Ta2.25Zr0.75AlC2 (space group P63/mmc), randomly mixed alloy / r2SCAN / enthalpy of formation: -0.7 eV/atom
Sc0.233Ca0.767Ge (space group Cmcm), random alloy / r2SCAN / enthalpy of formation: -0.7 eV/atom
Ni1−xPdx (x = 0.254) (space group Fm-3m), randomly mixed alloy / r2SCAN / enthalpy of formation: 0.0 eV/atom
Cd5 S4 Se1 (space group R3m) / r²SCAN+rVV10 / enthalpy of formation: -0.8 eV/atom
Ag2 Cd1 S4 Sn1 (space group I-42m) / r²SCAN+rVV10 / enthalpy of formation: -0.4 eV/atom; vs lab value: Ag2 Cd1 S4 Sn1 (phase not stated): formation enthalpy = -383.3 kJ/mol (298 K)
Pb3 Sn1 Te4 (space group Pm-3m) / r²SCAN+rVV10 / enthalpy of formation: -0.4 eV/atom
beta-GeS2 / r²SCAN+rVV10 / enthalpy of formation: -0.4 eV/atom; vs lab value: formation enthalpy = -125 kJ/mol (at 298 K, by fluorine bomb calorimetry)
C1 Co1 La2 (space group Immm) / r²SCAN+rVV10 / enthalpy of formation: -0.2 eV/atom
Cu2 Se4 Si1 Zn1 (space group Pmn21) / r2SCAN / enthalpy of formation: -0.5 eV/atom
HfSiSe1−xSx (x = 0.25) (space group P4/nmm), randomly mixed alloy / r²SCAN+rVV10 / enthalpy of formation: -1.2 eV/atom
InxAl1−xN (x = 0.25) (space group P63mc), randomly mixed alloy / r2SCAN / enthalpy of formation: -1.2 eV/atom
Cu1 Hg2 In1 Se4 (space group Cm) / r²SCAN+rVV10 / enthalpy of formation: -0.4 eV/atom